* trigonal Al2TiS4 (No. 164): r2SCAN+rVV10 volume per atom 20.1 Å3/atom
* tetragonal La32RuTe23 (No. 82): r2SCAN+rVV10 incompressibility 60 GPa
* Be4Ga3Ge2As3Te4 (P2221): r2SCAN+rVV10 magnetization M 0.00 Bohr magnetons per atom
* orthorhombic Co8UO4(SO4)7 (No. 35): r2SCAN+U volume per atom 11.4 Å3/atom
* orthorhombic LiTi13Al26 (No. 47): r2SCAN volume per atom 15.7 Å3/atom
* tetragonal Sc2ZrSi2 (No. 127): r2SCAN formation energy per atom -0.75 eV per atom
* orthorhombic PdTiCl6 (No. 43): r2SCAN incompressibility 7 GPa
* CaHf4N6 (P2/m): r2SCAN shear modulus of elasticity 94 GPa, Young modulus 236 GPa
* trigonal BiV2Te3I(0001) slab (No. 156): r2SCAN+D4 surface energy σ 0.10 J m-2
* Ca2Ge3 (P21/m): r2SCAN volume per atom 24.2 Å3/atom
* Si5C5H2 (P-3m1): HSE06 calculated minimum direct band gap 4.11 eV
* cubic WPtZn (No. 216): HSE06 calculated bandgap 0.00 eV
* monoclinic AlMo3Si2ON8H3 (No. 8): HSE06 calculated bandgap 2.32 eV
* luzonite-type In0.25Ga0.75N: r2SCAN conduction-band effective mass 0.14 m0
* trigonal Sr7Mg4Cd13As16 (No. 156), spin-unpolarized: r2SCAN+rVV10 calculated minimum direct band gap 0.78 eV
* rhombohedral CdSnTe2 (No. 160), H interstitial (H(i)): r2SCAN+rVV10, against HSE06's band edges donor ionisation energy (E_C − E_D) 0.74 eV, acceptor transition level relative to the valence band maximum 0.48 eV, distance of the deepest charge transition level from the closer band edge 0.48 eV, formation energy of interstitial H⁺ with the Fermi level at the valence band maximum 1.21 eV
* In2HfO5 (Cmcm): r2SCAN crystal density 7.09 g/cc, energy above the convex hull of competing phases 75 meV per atom, atomisation energy per atom 5.68 eV per atom
* K2MgSnSe2S2 (P-421m): PBEsol volume per atom 25.8 Å3/atom
* Rh5CuIn6 (P-3m1): r2SCAN+rVV10 volume per atom 16.3 Å3/atom
* cubic Rb2TlAsO3 (No. 198): r2SCAN shear modulus of elasticity 12 GPa, Young modulus 32 GPa
* Be4ThN4 (P4/nbm): r2SCAN formation energy per atom -1.36 eV per atom
* zinc-blende InP: G0W0 from r2SCAN (with r2SCAN's spin-orbit coupling added) calculated difference between the direct and fundamental band gaps (G0W0+SOC) 0.00 eV
* triclinic VMo3O8(0 1 -1) slab (No. 1): r2SCAN adsorption energy of intact H2 (r²SCAN) -0.43 eV
* hexagonal Cs2La4IrSi11 (No. 187): r2SCAN shear modulus of elasticity 41 GPa, Young modulus 100 GPa
* CdSiN2 (Pna21): HSE06 calculated bandgap 2.85 eV
* hexagonal Ti2V2GaC3 (No. 194), neutral missing C atom (Va(C)), C-rich regime: r2SCAN defect formation energy 1.10 eV
* cubic Tb2CdTe4(1 1 1) slab (No. 227): r2SCAN surface energy σ 0.48 J m-2
* trigonal ReSiP(01-11) slab (No. 156): r2SCAN (remark: may be polar) surface energy σ 1.86 J m-2
* orthorhombic LiFePO4 (No. 62): HSE06 (on a learned potential's structures, which DFT didn't relax again where its forces were small, with any size correction from that potential's own relaxations, and in HSE06's lattice) Li vacancy migration barrier along the lowest-energy path (HSE06) 0.31 eV
* zinc-blende GaN (No. 216): HSE06 volume per atom 11.4 Å3/atom [observed: GaN (P63mc): volume = 11.52 Å³/atom (diffraction)]
* Co3IrGe6Te2 (P1): r2SCAN shear modulus of elasticity 69 GPa, Young modulus 171 GPa
* orthorhombic AlBN2 (No. 33), H interstitial (H(i)): r2SCAN binding energy of a single interstitial H atom -2.83 eV, relaxation volume Ω_rel of an interstitial hydrogen atom 5.8 Å^3, H-induced change in net cell magnetic moment (one atom added) 1 μ_B